First-principles data

Calculations on wurtzite cadmium selenide with r2SCAN yield an elastic-constant Debye temperature TD of 179.6 K. Measurements on CdSe (P63mc) find a Debye temperature of 181 K.
With revTPSS, we obtain for ZnSn2O5 (Cmcm) (remark: doubtful) a directional harmonic mean hole mass ⟨1/mh*⟩⁻¹ of 1.240 m_0.
Calculations on TiGe (P63/mmc) with PBEsol yield a density of states within about 0.2 eV of the Fermi energy of 0.281 states/eV per atom.
Calculations on Ga6P5As (P3m1, trigonal) ([0001], [1-100] shear strain component = +6.75%) with GFN1-xTB (tight binding) yield a ΔE vs. the undeformed cell of 9.910 meV/atom and a tangential stress of 2.064 GPa.
With PBEsol, we obtain for ordered CsSn0.5Ge0.5I3 (P4/m, tetragonal) (-2% axial strain in the [100] direction) a ΔE vs. the undeformed cell of 1.008 meV/atom and a stress along the uniaxial loading direction (positive for tension) of -0.362 GPa.
With PBEsol, we obtain for CoPt3Ni4Si8 (Cm, monoclinic) (-1.5% axial strain in the [001] direction) a lattice constant a of 10.53 Å, a lattice constant b of 6.890 Å, a unit cell dimension c of 5.677 Å, a ρ_calc of 8.899 g/cm³, a mean NN distance of 2.298 Å and a minimum first-shell distance around Pt of 2.400 Å.
With PBE0+D3(BJ), we obtain for Y3In2Al2GaN8 (Cm, monoclinic) (+1.2% axial strain in the [100] direction) a calculated lowest direct band-gap energy E_dir of 3.178 eV.
With PET-OMAD-S (machine-learned potential), we obtain for Mg4SSe2Te (Cm) a B0 of 44 GPa.
With PBEsol, we obtain for ordered Ga0.5Al1.5O3 (R3, rhombohedral) a softest optical mode frequency at q = 0 (negative if unstable) of 213.5 cm-1, an average ε∞ of 3.519, a zero-frequency electronic refractive index (directional average) of 1.876 and a ne − no of -0.017.
With HSE06@PBE, we obtain for BaPbHf2O6 (P4/mmm) a calculated band-gap energy of 4.9 eV.
Calculations on ordered Na0.5Li0.5CoO2 (Pmm2, orthorhombic) (-1.6% axial strain in the [001] direction) with PBEsol yield a longest Na–X distance (X = first-shell neighbor) of 2.294 Å and an avg. transverse strain εT of 0.303 %.
With PBE, we obtain for LaNi2P2 (I4/mmm, tetragonal) (+1% axial strain in the [110] direction) a lattice constant a of 4.024 Å, a unit cell dimension c of 9.612 Å, a ρ_calc of 6.789 g/cm³, a mean NN distance of 2.471 Å, a minimum first-shell distance around La of 3.095 Å and a longest La–X distance (X = first-shell neighbor) of 3.134 Å. As measured, unstrained LaNi2P2 (I4/mmm) has a = 4.01, c = 9.604 Å (295 K, X-ray diffraction).
Calculations on Cr2Zr2C3Si (P3m1, trigonal) with SevenNet-0 (machine-learned potential) yield an enthalpy of formation of -0.4 eV/atom.
With rSCAN, we obtain for LaAlO3 (P3m1) a mean atomic volume of 13 A^3/atom. In the lab, LaAlO3 (Pm-3m) shows a volume of 11.08 Å³/atom (diffraction).
With PET-OMat-S (machine-learned potential), we obtain for Ni6SbSe2 (I4mm, tetragonal) a C44 of 42.99 GPa, a ν (Hill average) of 0.349, a polycrystalline longitudinal sound velocity of 4.548 km s⁻¹, an isotropic aggregate VS of 2.187 km s⁻¹ and an elastic-constant Debye temperature TD of 302.5 K.
Calculations on ordered Hg0.5Zn0.5S (R3m, rhombohedral) with PBE yield a mean atomic volume of 24 A^3/atom.